Calculated properties

Task: estimate the PBEsol result for CsRbTeI₆ (space group F-43m) (+1.5% uniaxial strain along [001]).
Answer: strain-induced change in total energy 0.319 meV per atom and uniaxial stress (+ tensile, − compressive) 0.173 GPa

Task: estimate the PBE result for LiCu₂P₂ (space group I4/mmm) (+1.2% uniaxial strain along [001]).
Answer: a-axis lattice constant 3.879 Å, cell parameter along the c axis 9.636 Å, density ρ 4.490 g/cm^3, ⟨dNN⟩ 2.395 Å, shortest center-to-vertex distance in the Cu coordination polyhedron 2.350 Å and distance from copper to the furthest atom in its first coordination sphere 2.350 Å
Experimentally, unstrained LiCu2P2 (I4/mmm) has a = 3.887, c = 9.55 Å (diffraction).

Q: What does PBE give for B27 iron monoboride (+2.25% uniaxial strain along [010], other dimensions held)?
A: The magnetic moment is 0.59 μB/atom.
Measurements on unstrained FeB (FeB type, Pnma) find a saturation moment per atom of 0.56 μB (bulk magnetic measurements).

Task: estimate the r2SCAN+rVV10 result for hcp copper (-1.6% biaxial strain in the (0001) plane).
Answer: density of states N(E) averaged over approximately EF ± 0.2 eV 0.307 states/eV per atom, mean carrier speed at the Fermi energy 10.56 10⁵ m/s, strain-induced change in total energy 6.780 meV per atom and avg. in-plane stress (+ = tension) -5.619 GPa

Q: What does SevenNet-l3i5 (machine-learned potential) give for Ta₃NbC₄ (space group Pm-3m) (+0.8% biaxial strain in the (001) plane) (remark: without LO-TO splitting)?
A: The highest phonon wavenumber at q = 0 (without LO–TO splitting) is 536 cm^-1.

Task: estimate the PET-OMAD-S (machine-learned potential) result for GaVC2 (space group P3m1) (+2% biaxial strain in the (0001) plane, other dimensions held).
Answer: strain-induced change in total energy 11.55 meV per atom and avg. in-plane stress (+ = tension) 7.382 GPa

Q: What does PBE give for SnGeO₄ (space group P2/c) (-1% biaxial strain in the (001) plane)?
A: The effective mass of electrons is 0.18 m_e.

Task: estimate the HSE06 result for a sheet of ScGeSbTe4 (remark: doubtful: the step to a band edge, which was taken from another method's bands, may not hold here).
Answer: ionization potential 4.97 eV

Q: What does WC give for ZnAl2 (space group P-3m1) (-2% biaxial strain in the (0001) plane)?
A: The density of states N(E) averaged over approximately EF ± 0.2 eV is 0.355 states/eV per atom and the mean carrier speed at the Fermi energy is 12.57 10⁵ m/s.

Task: estimate the r2SCAN result for Pb₂TiSnO₆ (space group Pmm2).
Answer: mh* (harmonic average over directions) 0.639 m_e

Task: estimate the PBE result for Zn₃SeTe₂ (space group Cmc2₁) (+4.5% biaxial strain in the (001) plane, other dimensions held).
Answer: ⟨dNN⟩ 2.636 Å, shortest center-to-vertex distance in the Te coordination polyhedron 2.679 Å and distance from tellurium to the furthest atom in its first coordination sphere 2.765 Å

Task: estimate the HSE03 result for CsCuO₂ (space group Cmcm).
Answer: computed Eg^dir 2.900 eV

Task: estimate the PBE0 result for AgSbCl₄ (space group C2/m) (+1% biaxial strain in the (100) plane).
Answer: computed energy band gap 3.54 eV

Task: estimate the PET-MAD-S 1.6+D3(BJ) (machine-learned potential) result for In₄Se₃S (space group Cm) (-1.5% biaxial strain in the (100) plane).
Answer: strain-induced change in total energy 3.354 meV per atom and avg. in-plane stress (+ = tension) -1.360 GPa

Q: What does PET-OMat-S (machine-learned potential) give for TiCo (space group Pm-3m) (at 12 GPa)?
A: The volume per atom is 12.4 Å³/atom.

Q: What does SCAN give for PbBi₂RuO₆ (space group Pmm2) (at 12 GPa)?
A: The density of states N(E) averaged over approximately EF ± 0.2 eV is 0.270 states/eV per atom.

Task: estimate the revPBE result for TaSiC₂ (space group P6₃mc) (remark: doubtful: it includes the strain energy of another functional's geometry).
Answer: enthalpy of formation 0.09 eV per atom

Task: estimate the SCAN result for HfSSe (space group P2/m).
Answer: computed Eg^dir 0.935 eV

Task: estimate the PBE result for KBaSnBiO6 (space group F-43m) (at 12 GPa).
Answer: a-axis lattice constant 8.190 Å, density ρ 7.255 g/cm^3, ⟨dNN⟩ 2.206 Å and average Sn-site bond length (6 nearest neighbors) 2.028 Å

Task: estimate the r2SCAN result for TaV₃O₈ (space group Amm2) (-1% uniaxial strain along [010]).
Answer: magnetic moment 0.33 μB/atom

Q: What does PBE give for MgZn₅O₆ (space group Cm) (+1.6% biaxial strain in the (001) plane, other dimensions held)?
A: The effective mass of electrons is 0.17 m_e.

Task: estimate the PBE result for Cd2Bi (space group P63/mmc).
Answer: density of states N(E) averaged over approximately EF ± 0.2 eV 0.465 states/eV per atom

Q: What does rVV10 give for Y₂Ge₂Te₅ (space group P-3m1)?
A: The lowest zone-centre optic mode frequency (negative when imaginary) is -44.46 cm^-1.

Q: What does r2SCAN give for Hf₂ZrTiSi₄ (space group Pm) (+4.5% biaxial strain in the (001) plane)?
A: The distance from titanium to the furthest atom in its first coordination sphere is 2.867 Å and the strain perpendicular to the (001) plane is -3.403 %.